## monoclinic SnGe₅C₂ (#8), point defect P(C) (next to 4 Ge), 1/8 substitution
OFR2 results
remark: doubtful: it includes the strain energy of another functional's geometry
substitution energy: -1.44 eV

## orthorhombic Cs₂LiAgBrCl₃ (#25)
r²SCAN results
remark: doubtful: the cell and its end members may not have kept one structure
energy of mixing from Cs2LiAgBr4 and Cs2LiAgCl4 in the P4mm structure: 6.619 meV/atom

## C40 TiSi2 (P6222), (0001) surface, 8.7 Å film
r²SCAN results
density of states within about 0.2 eV of the Fermi level: 0.436 states/eV per atom

## cubic Mg₄SnGeO₈ (#216)
MACE-MPA-0 (machine-learned potential) results
energy of formation: -2.42 eV/atom

## CuBC4N4 (P-43m)
PBEsol results
onset of strong absorption (10 per μm): 3.361 eV
reflectance at 589 nm: 11.87 %
refractive index at 589 nm: 2.051
extinction coefficient at 589 nm: 0.000
refractive index at 193 nm: 2.051
extinction coefficient at 193 nm: 0.121

## triclinic Pt₂Au₂Cu₃ (#2), (100)-oriented surface, d_slab = 8.1 Å
HSE06 results
calculated band gap: 0.00 eV

## orthorhombic TiV₃In₂ (#38)
PBEsol results
density of states within about 0.4 eV of the Fermi level: 1.116 states/eV per atom
shear modulus (Hill average): 75.94 GPa
Young's modulus (Hill average): 192.4 GPa
highest zone-centre vibration of the computed cell: 281.3 cm⁻¹
energy of mixing from V2In and Ti2In in the I4/mmm structure: 45.12 meV/atom
Poisson's ratio (Hill average): 0.267

## CuAl5 (P-3m1), neutral Al vacancy (site 2 of 3), 24-atom cell, Cu-rich
MACE-MPA-0 (machine-learned potential) results
defect formation energy: 0.70 eV

## tetragonal MgScHfFe (#99), (110)-oriented surface, d_slab = 8.6 Å
r²SCAN results
mean distance to the nearest neighbour: 2.665 Å
distance between the film's outermost nuclei: 6.926 Å
shortest distance between two atoms: 2.428 Å

## trigonal SrMg₂F₆ (#162), point defect Cd(Mg), 1/6 substitution
DD-r2SCANH results
calculated widest gap near the Fermi level: 11.67 eV
calculated gap between filled and empty levels: 11.67 eV

## cubic Ta (elemental tantalum) (#229)
SevenNet-0 (machine-learned potential) results
shear modulus (Hill average): 10.81 GPa
Young's modulus (Hill average): 31.84 GPa
elastic constant C11: 227.3 GPa
elastic constant C12: 183.4 GPa
elastic constant C44: 6.44 GPa
Poisson's ratio (Hill average): 0.473
experimental value: shear modulus = 68.9 GPa (fiber), Young's modulus = 189 GPa (bcc), C11 = 266.3 GPa (0 K, adiabatic), C12 = 160.9 GPa (single crystal, 298 K, ultrasonic pulse superposition), C44 = 82 GPa (bcc), Poisson's ratio = 0.342 (fiber)

## hexagonal LaCu₄Ga₆ (#187), neutral point defect La(Cu) (8-fold site), simulation box of 33 atoms
optB88-vdW results
density of states within about 0.4 eV of the Fermi level: 0.330 states/eV per atom